Formula & Symmetry & Functional & Result & experimental value \\
\hline
Sn₂Pt₂Ca & P4/nmm, no. 129 & r2SCAN meta-GGA & D(EF) with spin-orbit interaction 0.41 per eV per atom & - \\
RuNiSb₆ & C2/m, no. 12 & r2SCAN meta-GGA & N_3d(EF) of Ni in states/(eV·Ni atom) 0.022; N_4d(EF) of Ru in states/(eV·Ru atom) 0.013; N_5s(EF) of Sb in states/(eV·Sb atom) 0.002; N_5p(EF) of Sb in states/(eV·Sb atom) 0.010 & - \\
GdNaBr₄ & P1̄, no. 2 & r2SCAN+rVV10 shifted to the HSE06 gap & E_onset (direct absorption, α = 1/μm) 4.69 eV; calculated onset energy in excess of the band gap Eg 0.16 eV; E_onset (direct absorption, α = 10/μm) 5.76 eV; direct contribution to the absorption coefficient at 589 nm 0.00 per μm; η_max of an ideal 0.5 μm thick solar cell (direct transitions only) 0.0 % & - \\
AgSc₂Si₃ & Fmmm, no. 69 & r2SCAN meta-GGA & elastic stiffness constant C11 120 GPa; elastic stiffness constant C12 53.6 GPa; elastic stiffness constant C13 52.6 GPa; elastic stiffness constant C22 227 GPa; elastic stiffness constant C23 105 GPa; elastic stiffness constant C33 231 GPa & - \\
YMn2C2 & Fddd & r2SCAN meta-GGA & elastic stiffness constant C11 238 GPa; elastic stiffness constant C12 46.1 GPa; elastic stiffness constant C13 101 GPa; elastic stiffness constant C22 267 GPa; elastic stiffness constant C23 76.4 GPa; elastic stiffness constant C33 266 GPa & - \\
platinum diselenide (PtSe₂) & Cmcm, no. 63 & r2SCAN meta-GGA & CIE 1976 lightness 83; a* value 1; colour coordinate b* 2; chroma in the CIE L*a*b* colour space 2 & - \\
PaRb₃O₄ & Cmmm, no. 65 & r2SCAN meta-GGA & calculated min. direct gap 2.92 eV; calculated band gap with SOC 2.80 eV & - \\
Ru₃SmB₂ & P6/mmm, no. 191 & r2SCAN meta-GGA & atomic volume 13.2 A^3/atom & volume = 13.26 Å³/atom (diffraction) \\
CdYKTe₃ & Cmcm, no. 63 & r2SCAN+rVV10 & mean atoms-in-molecules (AIM) basin volume for K 22.8 Å^3; mean atoms-in-molecules (AIM) basin volume for Y 16.6 Å^3; mean atoms-in-molecules (AIM) basin volume for Cd 22.0 Å^3; mean atoms-in-molecules (AIM) basin volume for Te 47.1 Å^3 & - \\
AlCu₂ & Cmcm, no. 63 & r2SCAN meta-GGA & elastic stiffness constant C11 198 GPa; elastic stiffness constant C12 159 GPa; elastic stiffness constant C13 90.7 GPa; elastic stiffness constant C22 184 GPa; elastic stiffness constant C23 85.5 GPa; elastic stiffness constant C33 268 GPa & - \\
Na6SbP & P-6m2 & r2SCAN+rVV10 & calculated lowest direct bandgap including spin-orbit interaction 0.61 eV & - \\
W₃Zr₂Si₄ & P2₁/c, no. 14 & r2SCAN meta-GGA & ΔHf -0.56 eV/atom & - \\
In₂YCsBr₆ & R3, no. 146 & r2SCAN+rVV10 shifted to the HSE06 gap & n(E ⊥ c) at 589 nm 2.07; refractive index nc at 589 nm 2.03 & - \\
NpSr₃Na₂S₆ & C2/m, no. 12 & r2SCAN+rVV10 & minimum Np–S interatomic distance 2.72 angstrom; minimum Na–S interatomic distance 2.92 angstrom; minimum Sr–S interatomic distance 2.92 angstrom & - \\
MoWB₂ & Amm2, no. 38 & r2SCAN meta-GGA & N_5d(EF) of W in states/(eV·W atom) 0.64; N_4d(EF) of Mo in states/(eV·Mo atom) 0.74; N_2p(EF) of B in states/(eV·B atom) 0.092 & - \\
WVC & P3m1, no. 156 & r2SCAN meta-GGA & ΔHf -0.33 eV/atom & - \\
Ba2Cd & I4/mmm & r2SCAN+rVV10 & Ba 5p electron count per atom (filled states) 6.0; barium 5p band centre (filled states only, Fermi level at zero) -14.41 eV; Cd 4d electron count per atom (filled states) 10; cadmium 4d band centre (filled states only, Fermi level at zero) -8.87 eV & - \\
NbCoB2 & Pnma & r2SCAN meta-GGA & avg. spin mag. moment per Co (own + induced) 1.17 μ_B & - \\
MgSc4S5 & I4/m & r2SCAN meta-GGA & volume-normalised absorption cross-section of a small spherical particle in water over 400–700 nm 44 μm²/μm³; volume-normalised absorption cross-section of a small spherical particle in water over 700–1350 nm 7.7 μm²/μm³ & - \\
BiRuSb & P2₁/c, no. 14 & r2SCAN meta-GGA & bulk modulus 113 GPa & - \\
W₃Ta & P2/m, no. 10 & r2SCAN meta-GGA & G 130 GPa; Young modulus 339 GPa; negative ratio of transverse to axial strain 0.31; density 18.6 g/cm^3; bulk modulus of elasticity 292 GPa; AU 0.08 & - \\
InZnSr₂O₅ & Cmc2₁, no. 36 & r2SCAN meta-GGA & ΔHf -2.16 eV/atom & - \\
NbCs₃Se₄ & Pnma, no. 62 & r2SCAN+rVV10 & average Bader charge of Cs 0.80 e; average Bader charge of Nb 1.70 e; average Bader charge of Se -1.02 e & - \\
Zn₃CdCs₂F₁₂ & R3̄m, no. 166 & HSE06 hybrid DFT & calculated band gap 0.00 eV & - \\